1. monoclinic ordered Mg$_{0.25}$Cd$_{0.5}$Zn$_{0.25}$Se (space group Pm), under an applied pressure of 1 GPa: r2SCAN+D3(BJ) computed smallest valence-to-conduction band gap at the same k-point 1.665 eV
2. rhombohedral zinc silicon nitride (space group R$\bar{3}$m): PET-OMat-S (machine-learned potential) c$_{44}$ 24.12 GPa, ν (Hill average) 0.342, longitudinal acoustic velocity (polycrystalline average) 7.520 km s⁻¹, polycrystalline shear wave velocity 3.684 km s⁻¹, Debye temperature from elastic wave velocities 596.9 K
3. tetragonal Zn$_{2}$ScSn (space group P4/mmm): SOGGA c$_{13}$ 48.86 GPa, c$_{33}$ 146.8 GPa, c$_{44}$ 61.74 GPa, ν (Hill average) 0.226, longitudinal acoustic velocity (polycrystalline average) 4.894 km s⁻¹, polycrystalline shear wave velocity 2.913 km s⁻¹
4. tetragonal FeAuNi (space group I4mm): HSE06 lowest zone-centre optic mode frequency (negative when imaginary) 92.80 cm⁻¹
5. orthorhombic Y$_{2}$MnFe$_{3}$Al$_{4}$C$_{2}$ (space group Fmmm): rMS-RPBEl DOS within ~0.4 eV of E$_{F}$ 0.542 states/eV per atom
6. triclinic AgHg$_{2}$I$_{5}$ (space group P1): r2SCAN cell volume per atom 42.5 A^3/atom
7. tetragonal RhAgCu$_{4}$ (space group P4/mmm): PET-OMAD-S (machine-learned potential) formation energy 0.08 eV atom⁻¹
8. Pb3CdTe4 (space group C2/m): optB86b-vdW (remark: doubtful: it includes the strain energy of another functional's geometry) formation energy -0.36 eV atom⁻¹
9. monoclinic BClBrI (space group P2$_{1}$/m), under an applied pressure of 1 GPa: PET-OMat-S+D3(BJ) (machine-learned potential) cell volume per atom 29.1 A^3/atom
10. trigonal Hf$_{2}$TiS$_{2}$Se$_{4}$ (space group P3m1), -3% isotropic strain within the (0001) plane: rVV10 lowest zone-centre optic mode frequency (negative when imaginary) 19.81 cm⁻¹
11. perovskite KZnF3 (space group Pm-3m): PBE0 computed band gap 6.98 eV
12. hexagonal V$_{2}$RhC (space group P6$_{3}$/mmc): MACE-MPA-0 (machine-learned potential) lowest zone-centre optic mode frequency (negative when imaginary) 63.98 cm⁻¹
13. monoclinic TaOBr$_{2}$I (space group C2/m): PBEsol (remark: doubtful) electron effective mass 2.91 m0
14. CuNbO3 (space group C2/m), +2% biaxial strain in the (001) plane, other dimensions held: r2SCAN computed smallest valence-to-conduction band gap at the same k-point 1.183 eV; vs experimental value: unstrained CuNbO3 (C2/m): smallest direct gap 2.09 eV (powder, diffuse reflectance)
15. triclinic Rb$_{3}$LuBr$_{4}$Cl$_{2}$ (space group P$\bar{1}$): HSE06 computed band gap 5.62 eV
16. rhombohedral Cd$_{3}$SnTe$_{4}$ (space group R$\bar{3}$m), with the lattice vectors of Pb$_{3}$SnTe$_{4}$: BEEF-vdW DOS within ~0.2 eV of E$_{F}$ 0.243 states/eV per atom
17. tetragonal Mg$_{2}$GeTe$_{4}$ (space group I$\bar{4}$2m): PBEsol (remark: doubtful) static dielectric constant κ 10.0
18. cubic Cs$_{2}$NaAsF$_{6}$ (space group Fm$\bar{3}$m): PBEsol (remark: without LO-TO splitting) maximum zone-center phonon frequency (no LO-TO splitting) 454 cm⁻¹
19. monoclinic Nb$_{4}$CN$_{3}$ (space group Pm): r2SCAN cell volume per atom 12.0 A^3/atom
20. wurtzite MgSe (space group P63mc), -3% biaxial strain in the (10-10) plane: HSE06 (remark: without LO-TO splitting) maximum zone-center phonon frequency (no LO-TO splitting) 299 cm⁻¹
21. TiSn (space group P63/mmc), on the lattice of TiGe: PBEsol (remark: without LO-TO splitting) maximum zone-center phonon frequency (no LO-TO splitting) 372 cm⁻¹
22. orthorhombic MnCo (space group Pmma): SOGGA DOS within ~0.2 eV of E$_{F}$ 0.971 states/eV per atom, mean magnitude of the group velocity on the Fermi surface 2.795 10⁵ m/s
23. monoclinic V$_{6}$C$_{5}$ (space group C2/m): PBEsol B$_{0}$ 255 GPa
24. tetragonal V$_{3}$Au$_{2}$ (space group I4/mmm): SevenNet-l3i5 (machine-learned potential) (remark: doubtful: it relaxed to a cell whose proportions differ from the given one's by over 8%) polycrystalline shear modulus in the Voigt-Reuss-Hill approximation 40.56 GPa, modulus of elasticity (Hill average) 113.6 GPa, c$_{11}$ 224.7 GPa, c$_{12}$ 174.2 GPa, c$_{13}$ 176.9 GPa, c$_{33}$ 205.7 GPa
25. Na2InGaH4 (space group Amm2), +1.6% uniaxial strain along [001]: HSE06 (remark: without LO-TO splitting) maximum zone-center phonon frequency (no LO-TO splitting) 1641 cm⁻¹
26. chalcopyrite cadmium silicon phosphide: r2SCAN lowest zone-centre optic mode frequency (negative when imaginary) 69.38 cm⁻¹
27. rhombohedral magnesium nitride (space group R$\bar{3}$c): r2SCAN (remark: without LO-TO splitting) maximum zone-center phonon frequency (no LO-TO splitting) 572 cm⁻¹
28. tetragonal magnesium chloride (space group I$\bar{4}$2d): r2SCAN (remark: doubtful: it relaxed to a cell whose proportions differ from the given one's by over 8%) cell volume per atom 28.9 A^3/atom; vs experimental value: MgCl2 (P-3m1): volume 22.68 Å³/atom (diffraction)
29. rhombohedral ordered CdS$_{0.2}$Se$_{0.2}$Te$_{0.6}$ (space group R3m), uniaxially strained by +0.8% along [0001]: HSE06 cell volume per atom 32.1 A^3/atom
30. trigonal Al$_{3}$B$_{3}$As$_{4}$Sb$_{2}$ (space group P3m1), -0.75% isotropic strain within the (0001) plane: SevenNet-l3i5+D3(BJ) (machine-learned potential) lowest zone-centre optic mode frequency (negative when imaginary) 33.19 cm⁻¹
31. CuO (space group P42/mmc), on the lattice of AgO: BEEF-vdW (remark: without LO-TO splitting) maximum zone-center phonon frequency (no LO-TO splitting) 309 cm⁻¹; vs experimental value: unstrained CuO (monoclinic (tenorite), C2/c): highest zone-centre phonon 625 cm⁻¹ (powder, 300 K, Raman spectroscopy)
32. NaSbO2 (space group C2/c): vdW-DF2 cell volume per atom 16.4 A^3/atom